DFT results

Compound, Space group, Functional, Calculated band gap [eV], measured
SSeW, P3̄m1, HSE06@PBE, 1.18, "SSeW (P3m1): optical gap 1.9 eV (film, 1 layer, 0 K, photoluminescence)"